{"formula": "ZrTiO4", "sg": "C2", "case": "-1.5% biaxial strain in the (001) plane", "measured": "unstrained ZrTiO4 (alloy, Pbcn): highest zone-centre phonon 799 cm⁻¹ (Raman spectroscopy)", "xc": "r²SCAN", "remark": "without LO-TO splitting", "highest zone-center phonon [cm⁻¹]": 684}
{"formula": "rubidium tantalum niobium oxide (Rb₄Ta₃NbO₁₂)", "sg": "Im-3m", "xc": "PBEsol", "remark": "without LO-TO splitting", "highest zone-center phonon [cm⁻¹]": 832}
{"formula": "Hg3 Mg3 Se4 Te2", "sg": "P3m1", "xc": "r²SCAN", "remark": "without LO-TO splitting", "highest zone-center phonon [cm⁻¹]": 284}
{"formula": "magnesium tin oxide (Mg₂SnO₄)", "sg": "Imma", "xc": "HSE06", "remark": "without LO-TO splitting", "highest zone-center phonon [cm⁻¹]": 752}
{"formula": "ordered GaP₀.₂₅As₀.₇₅", "sg": "Pm", "xc": "PET-OMAD-S (machine-learned potential)", "remark": "without LO-TO splitting", "highest zone-center phonon [cm⁻¹]": 338}
{"formula": "manganese zinc carbide (Mn₃ZnC)", "sg": "Pm-3m", "case": "+1.2% biaxial strain in the (110) plane", "xc": "MACE-MPA-0 (machine-learned potential)", "remark": "without LO-TO splitting", "highest zone-center phonon [cm⁻¹]": 577}
{"formula": "Ba4AgAs", "sg": "P2/m", "xc": "HSE06+D3(BJ)", "remark": "without LO-TO splitting", "highest zone-center phonon [cm⁻¹]": 134}
{"formula": "strontium zirconium oxide (Sr₆ZrO₈)", "sg": "Fm-3m", "case": "+1.5% uniaxial strain along [111]", "xc": "PBEsol", "remark": "without LO-TO splitting", "highest zone-center phonon [cm⁻¹]": 561}
{"formula": "ordered In₀.₇₅Ga₀.₂₅N", "sg": "P-43m", "xc": "MACE-MPA-0 (machine-learned potential)", "remark": "without LO-TO splitting", "highest zone-center phonon [cm⁻¹]": 585}
{"formula": "Ti-Mo-Ni-Pt compound Ti₈Mo₂NiPt", "sg": "I4/mmm", "xc": "EAM (force field)", "remark": "without LO-TO splitting", "highest zone-center phonon [cm⁻¹]": 291}
{"formula": "nickel zinc germanide (Ni₂ZnGe)", "sg": "P4/mmm", "xc": "PBEsol", "remark": "without LO-TO splitting", "highest zone-center phonon [cm⁻¹]": 254}
{"formula": "Hg2Cd4SeTe5", "sg": "P3m1", "xc": "r²SCAN", "remark": "without LO-TO splitting", "highest zone-center phonon [cm⁻¹]": 180}
{"formula": "copper niobium antimonide (CuNb₂Sb₃)", "sg": "P-4m2", "xc": "PET-OMat-S (machine-learned potential)", "remark": "without LO-TO splitting", "highest zone-center phonon [cm⁻¹]": 212}
{"formula": "TlF", "sg": "P4/nmm", "case": "at 1.5 GPa", "xc": "LDA", "remark": "without LO-TO splitting", "highest zone-center phonon [cm⁻¹]": 245}
{"formula": "scandium indium lead chloride (ScInPbCl₆)", "sg": "P312", "xc": "PET-OMat-S (machine-learned potential)", "remark": "without LO-TO splitting", "highest zone-center phonon [cm⁻¹]": 257}
{"formula": "ordered Mg₀.₂₅Cd₀.₇₅Te", "sg": "P3m1", "case": "+2% uniaxial strain along [1-100], other dimensions held", "xc": "PBEsol", "remark": "without LO-TO splitting", "highest zone-center phonon [cm⁻¹]": 249}
{"formula": "AgSi", "sg": "Immm", "xc": "PBEsol", "remark": "without LO-TO splitting", "highest zone-center phonon [cm⁻¹]": 410}
{"formula": "ordered In₀.₇₅Al₀.₂₅P", "sg": "I-42m", "xc": "PBEsol", "remark": "without LO-TO splitting", "highest zone-center phonon [cm⁻¹]": 414}
{"formula": "Sc2TiGaC", "sg": "P4/mmm", "xc": "PBEsol", "remark": "without LO-TO splitting", "highest zone-center phonon [cm⁻¹]": 621}
{"formula": "CsLuGaF7", "sg": "Amm2", "xc": "SevenNet-0 (machine-learned potential)", "remark": "without LO-TO splitting", "highest zone-center phonon [cm⁻¹]": 542}
{"formula": "TaNbMn", "sg": "Imma", "case": "on the lattice of TaVMn", "xc": "PET-OMat-S (machine-learned potential)", "remark": "without LO-TO splitting", "highest zone-center phonon [cm⁻¹]": 462}
{"formula": "A7 Sb", "measured": "highest zone-centre phonon 155.8 cm⁻¹ (single crystal, 7 K, femtosecond pump-probe reflectivity)", "xc": "HSE12s", "remark": "without LO-TO splitting", "highest zone-center phonon [cm⁻¹]": 168}
{"formula": "Be2F3I", "sg": "Cm", "xc": "PET-MAD-S 1.6+D3(BJ) (machine-learned potential)", "remark": "without LO-TO splitting", "highest zone-center phonon [cm⁻¹]": 1026}
{"formula": "SrPdSb", "sg": "P-6m2", "case": "+1% uniaxial strain along [1-100]", "xc": "PET-OMAD-S (machine-learned potential)", "remark": "without LO-TO splitting", "highest zone-center phonon [cm⁻¹]": 193}